Computed values

Crystal; Symmetry; System; Functional; Remark; Result; measured
body-centered cubic gold; -; -; DFT (PBEsol); -; density of electronic states g(E) within roughly 0.4 eV on either side of the Fermi level 0.277 states/eV per atom; -
magnesiocoulsonite (V2MgO4); -; uniaxial [001] strain of -0.8%; PBEsol+SOC; not the ground state; "density of electronic states g(E) within roughly 0.4 eV on either side of the Fermi level 0.647 states/eV per atom; maximum spin magnetic moment on a single atom 1.744 μB; largest absolute orbital contribution to an atom's magnetic moment 0.039 μB"; V2MgO4 (Fd-3m): ordered moment 0.47 μB (for V, the component along c, at a low temperature, by neutron diffraction, on a single crystal)
GeSn2; P3m1, trigonal; -; revTPSS; -; density of electronic states g(E) within roughly 0.4 eV on either side of the Fermi level 0.140 states/eV per atom; -
Au3Co2NiO6; C2/m; -; DFT (PBEsol); not the ground state; "density of electronic states g(E) within roughly 0.4 eV on either side of the Fermi level 0.370 states/eV per atom; spin polarization around the Fermi energy 32.15 %; maximum zone-centre phonon frequency ω_max of the modelled cell 615.3 cm⁻¹; maximum spin magnetic moment on a single atom 0.793 μB"; -
Mn3FeRu2Ni3Ga3; Imm2; -; r2SCAN+rVV10; -; "density of electronic states g(E) within roughly 0.4 eV on either side of the Fermi level 0.515 states/eV per atom; spin polarization around the Fermi energy 58.79 %; maximum spin magnetic moment on a single atom 3.369 μB; alloy formation enthalpy from the F-43m parent compounds MnRuNiGa and MnFeNiGa -4.146 meV/atom"; -
Ti3ZnIn2; P4/mmm; -; HSE06 hybrid DFT; -; density of electronic states g(E) within roughly 0.4 eV on either side of the Fermi level 0.630 states/eV per atom; -
Au2V3Nb; P-1, triclinic; -; r2SCAN meta-GGA; -; "density of electronic states g(E) within roughly 0.4 eV on either side of the Fermi level 0.926 states/eV per atom; maximum zone-centre phonon frequency ω_max of the modelled cell 283.6 cm⁻¹"; -
Ga2CoMn3W2; I4mm, tetragonal; -; DFT (PBEsol); -; "density of electronic states g(E) within roughly 0.4 eV on either side of the Fermi level 0.635 states/eV per atom; modulus of rigidity (Hill average) 114.8 GPa; Hill-averaged Young's modulus 298.5 GPa; maximum zone-centre phonon frequency ω_max of the modelled cell 313.4 cm⁻¹; Poisson's ratio from the Hill-averaged bulk and shear moduli 0.300; longitudinal wave velocity of the polycrystalline aggregate 5.737 km s⁻¹"; -
AgCuS; C2/m, monoclinic; -; DFT-LDA; -; density of electronic states g(E) within roughly 0.4 eV on either side of the Fermi level 0.192 states/eV per atom; -
ordered Zr4Al0.5In0.5; P4/m, tetragonal; -; r2SCAN meta-GGA; -; "density of electronic states g(E) within roughly 0.4 eV on either side of the Fermi level 1.005 states/eV per atom; maximum zone-centre phonon frequency ω_max of the modelled cell 281.5 cm⁻¹; alloy formation enthalpy from the I4/m parent compounds Zr4Al and Zr4In -9.000 meV/atom"; -
ordered FeSn0.5Ge0.5; Immm, orthorhombic; -; DFT (PBEsol); -; density of electronic states g(E) within roughly 0.4 eV on either side of the Fermi level 0.791 states/eV per atom; -
VHf3Co4; Im-3m, cubic; -; WC; -; "density of electronic states g(E) within roughly 0.4 eV on either side of the Fermi level 0.865 states/eV per atom; spin polarization around the Fermi energy 43.69 %; maximum spin magnetic moment on a single atom 1.478 μB"; -
PdPt2; Fmmm, orthorhombic; -; DFT-LDA; -; density of electronic states g(E) within roughly 0.4 eV on either side of the Fermi level 1.548 states/eV per atom; -
Zr3C; C2/m, monoclinic; -; DFT (PBEsol); -; density of electronic states g(E) within roughly 0.4 eV on either side of the Fermi level 0.857 states/eV per atom; -
Hf5Sc; P-62m, hexagonal; -; OFR2; -; density of electronic states g(E) within roughly 0.4 eV on either side of the Fermi level 0.816 states/eV per atom; -
BiCuAg; F-43m, cubic; -; HSE06 hybrid DFT; -; "density of electronic states g(E) within roughly 0.4 eV on either side of the Fermi level 0.324 states/eV per atom; maximum zone-centre phonon frequency ω_max of the modelled cell 158.8 cm⁻¹"; -
Pt3SnZrSe10; P3m1, trigonal; at a pressure of 6 GPa; r2SCAN+rVV10+SOC; -; density of electronic states g(E) within roughly 0.4 eV on either side of the Fermi level 0.155 states/eV per atom; -
Ga2InRu6Hf3; Immm, orthorhombic; -; DFT (PBEsol); -; "density of electronic states g(E) within roughly 0.4 eV on either side of the Fermi level 0.883 states/eV per atom; modulus of rigidity (Hill average) 85.09 GPa; Hill-averaged Young's modulus 225.1 GPa; maximum zone-centre phonon frequency ω_max of the modelled cell 221.1 cm⁻¹; alloy formation enthalpy from the Fm-3m parent compounds HfRu2In and HfRu2Ga 6.970 meV/atom; Poisson's ratio from the Hill-averaged bulk and shear moduli 0.323"; -
β-MgAgSb; -; -; MS-B86bl; -; density of electronic states g(E) within roughly 0.4 eV on either side of the Fermi level 0.352 states/eV per atom; -
Ru5Ge; P2/m; -; OFR2; -; density of electronic states g(E) within roughly 0.4 eV on either side of the Fermi level 1.068 states/eV per atom; -
titanium(IV) sulfide; Pa-3, cubic; -; DFT-LDA; -; density of electronic states g(E) within roughly 0.4 eV on either side of the Fermi level 0.722 states/eV per atom; -
ordered Zr0.5Ti1.5N; Imma, orthorhombic; -; MS-PBEl; -; density of electronic states g(E) within roughly 0.4 eV on either side of the Fermi level 0.506 states/eV per atom; -
Zr2Ti3WC6; P4/mmm; -; optB86b-vdW; -; density of electronic states g(E) within roughly 0.4 eV on either side of the Fermi level 0.300 states/eV per atom; -
CaAuSb; F-43m, cubic; -; HSE06 hybrid DFT; -; "density of electronic states g(E) within roughly 0.4 eV on either side of the Fermi level 0.029 states/eV per atom; maximum zone-centre phonon frequency ω_max of the modelled cell 203.4 cm⁻¹"; -